Q: What does r2SCAN+D3(BJ)-ATM give for a Bi atom occupying a Zr lattice site (site 1 of 4) in trigonal HfSe7Te3Zr4 (space group P3m1, no. 156) (25% Bi doping)?
A: The electronic density of states near the Fermi level (within about 0.4 eV) is 0.238 states/eV per atom.

Q: What does r2SCAN+D3(BJ) give for the (10-11) surface of MgHfO3 (space group R-3) (4.4 Å film)?
A: The specific surface energy is 1.16 J/m^2.

Task: estimate the SOGGA result for Ca substituting for Yb in Yb3Pd4 (space group R-3) (1 in 12).
Answer: electronic density of states near the Fermi level (within about 0.4 eV) 0.370 states/eV per atom

Task: estimate the hybrid DFT (HSE06) result for rhombohedral Br6K4Mn (space group R-3c, no. 167).
Answer: calculated widest band gap in the vicinity of the Fermi level 4.500 eV, calculated energy gap between occupied and unoccupied states 4.500 eV and highest spin moment of any atom 4.674 μ_B

Q: What does PET-OMAD-S (machine-learned potential) give for hexagonal AgCuSr (space group P-6m2, no. 187)?
A: The isotropic shear modulus μ (Hill approximation) is 19.70 GPa, the VRH Young's modulus is 51.68 GPa, the second-order elastic constant C11 is 86.38 GPa, the second-order elastic constant C12 is 49.41 GPa, the second-order elastic constant C13 is 30.17 GPa and the second-order elastic constant C33 is 48.39 GPa.

Task: estimate the DFT (PBEsol) result for a Zn atom occupying an In lattice site in monoclinic Ag3In (space group C2/m, no. 12) (1 out of 8).
Answer: electronic density of states near the Fermi level (within about 0.4 eV) 0.302 states/eV per atom

Task: estimate the r2SCAN+rVV10 result for tetragonal BiGaIr2Nb2 (space group I-42d, no. 122).
Answer: average volume per atom 19.4 A^3/atom

Q: What does DFT (r2SCAN) give for a neutral Cu-site vacancy (site 2 of 2) in monoclinic Cu3F4H2O2 (space group P21/c, no. 14) (44-atom host supercell) (remark: not the ground state)?
A: The total magnetic moment per cell is 11 μ_B and the highest spin moment of any atom is 1.094 μ_B.

Task: estimate the DFT (r2SCAN) result for a neutral Ag interstitial in cubic Ag16Ca6N (space group Im-3m, no. 229) (46-atom host supercell).
Answer: electronic density of states near the Fermi level (within about 0.4 eV) 0.344 states/eV per atom

Task: estimate the DFT (PBEsol) result for hexagonal AlNi3Ta2 (space group P63/mmc, no. 194).
Answer: electronic density of states near the Fermi level (within about 0.4 eV) 1.162 states/eV per atom, isotropic shear modulus μ (Hill approximation) 108.3 GPa, VRH Young's modulus 279.2 GPa, second-order elastic constant C11 381.8 GPa, second-order elastic constant C12 133.8 GPa and second-order elastic constant C13 137.6 GPa

Q: What does hybrid DFT (HSE06) give for C substituting for N in LaZrNO2 (space group Pnma) (1 in 8) (remark: doubtful: the run may have ended in a false, metastable or unconverged electronic or spin state)?
A: The calculated widest band gap in the vicinity of the Fermi level is 1.617 eV, the calculated energy gap between occupied and unoccupied states is 0.000 eV, the total magnetic moment per cell is 0.000 μ_B and the highest spin moment of any atom is 0.000 μ_B.
Experimentally, undoped LaZrNO2 (Pnma) has a band gap of 2.8 eV.

Task: estimate the DFT (r2SCAN) result for orthorhombic Lu6SiZn5 (space group Cmmm, no. 65).
Answer: average volume per atom 20.6 A^3/atom

Task: estimate the DFT (r2SCAN) result for an Ag atom occupying a Mg lattice site in monoclinic CuMgY (space group C2/m, no. 12) (1 out of 12).
Answer: ΔE_sub -0.15 eV

Q: What does rMS-RPBEl give for a neutral N vacancy in Ca6Mg2N (space group Fm-3m) (36-atom cell)?
A: The electronic density of states near the Fermi level (within about 0.4 eV) is 0.788 states/eV per atom.

Q: What does DFT (PBEsol) give for orthorhombic Ba2O4V (space group Fmmm, no. 69)?
A: The electronic density of states near the Fermi level (within about 0.4 eV) is 0.351 states/eV per atom, the spin polarization around the Fermi energy is 69.31 % and the highest spin moment of any atom is 0.690 μ_B.

Q: What does DFT (r2SCAN) give for the (010) surface of Rh2CuAl8 (space group C2/m) (20.4 Å film)?
A: The E_vac − E_F is 4.40 eV.

Q: What does DFT (PBEsol) give for the (110) facet of tetragonal Co4Sc5Sn (space group P4/mmm, no. 123) (slab thickness = 8.7 Å)?
A: The specific surface energy is 1.62 J/m^2.

Q: What does MACE-MPA-0 (machine-learned potential) give for monoclinic Ga2GeO5 (space group C2/c, no. 15)?
A: The bulk modulus B is 145 GPa.

Q: What does hybrid DFT (HSE06) give for NiTa2O6 (space group P42/mnm)?
A: The calculated widest band gap in the vicinity of the Fermi level is 4.292 eV, the calculated energy gap between occupied and unoccupied states is 4.292 eV and the highest spin moment of any atom is 1.735 μ_B.
Experimentally, it has an ordered moment of 1.93 μB (for Ni, at 2 K, by neutron diffraction, on a powder).

Task: estimate the DFT (PBEsol) result for a Ca atom occupying a Rb lattice site in monoclinic AsCuKRb (space group P21/m, no. 11) (1 out of 8).
Answer: ΔE_sub 0.37 eV

Task: estimate the DFT (r2SCAN) result for a Cl atom occupying an O lattice site in triclinic Ba2Na2O2S4U (space group P-1, no. 2) (1 out of 6) (remark: doubtful: it includes the strain energy of another functional's geometry).
Answer: ΔE_sub 2.01 eV

Q: What does DFT (PBEsol) give for a Ga atom occupying an In lattice site (site 2 of 2) in rhombohedral CrIn2O6Sc (space group R3, no. 146) (1 out of 8)?
A: The total magnetic moment per cell is 12 μ_B and the highest spin moment of any atom is 2.505 μ_B.

Task: estimate the r2SCAN+D3(BJ)-ATM result for a Sc atom occupying a Sn lattice site in ilmenite cadmium metastannate (1 out of 8).
Answer: total magnetic moment per cell 1 μ_B and highest spin moment of any atom 0.118 μ_B

Q: What does hybrid DFT (HSE06) give for the (10-11) facet of hexagonal Ca5Pb3 (space group P63/mcm, no. 193) (slab thickness = 5.2 Å) (remark: doubtful: it includes the strain energy of another functional's geometry)?
A: The specific surface energy is 0.58 J/m^2.

Q: What does DFT (r2SCAN) give for a vanadium atom occupying a Sn lattice site in orthorhombic calcium orthostannate (space group Pbam, no. 55) (1 out of 4)?
A: The ΔE_sub is -2.08 eV.

Q: What does optB86b-vdW give for the (001) facet of orthorhombic nickel germanide (space group Pnma, no. 62) (slab thickness = 11.5 Å)?
A: The electronic density of states near the Fermi level (within about 0.2 eV) is 0.463 states/eV per atom.

Q: What does TASK give for rhombohedral Ge3La (space group R-3m, no. 166)?
A: The electronic density of states near the Fermi level (within about 0.4 eV) is 0.364 states/eV per atom.

Q: What does hybrid DFT (HSE06) give for the (100) surface of MgAgCu2 (space group I-4m2) (5.8 Å film) (remark: doubtful: it includes the strain energy of another functional's geometry)?
A: The specific surface energy is 1.10 J/m^2.

Task: estimate the r2SCAN+rVV10 result for the (100) surface of Co3Ni2O8 (space group C2/m) (4.4 Å film).
Answer: electronic density of states near the Fermi level (within about 0.2 eV) 0.319 states/eV per atom, spin polarization around the Fermi energy -27.50 % and highest spin moment of any atom 1.494 μ_B

Q: What does DFT (PBEsol) give for orthorhombic BrCsI2Pb (space group Cmc21, no. 36)?
A: The isotropic shear modulus μ (Hill approximation) is 6.71 GPa, the VRH Young's modulus is 17.63 GPa, the ΔE_mix vs. Cmcm CsPbI3 and Cmcm CsPbBr3 is 7.466 meV/atom, the Poisson's ratio (Hill) is 0.314, the longitudinal sound velocity v_l (polycrystalline) is 2.144 km/s and the isotropic aggregate V_S is 1.118 km/s.

Q: What does hybrid DFT (HSE06) give for orthorhombic BiNbTi2Zr4 (space group Amm2, no. 38)?
A: The calculated energy band gap is 0.00 eV.

Task: estimate the DFT (r2SCAN) result for a neutral O interstitial in tetragonal IrO4Rb4 (space group I4/m, no. 87) (relative to the pure elements, supercell of 36 atoms) (remark: not the ground state; doubtful).
Answer: formation energy E_f -0.64 eV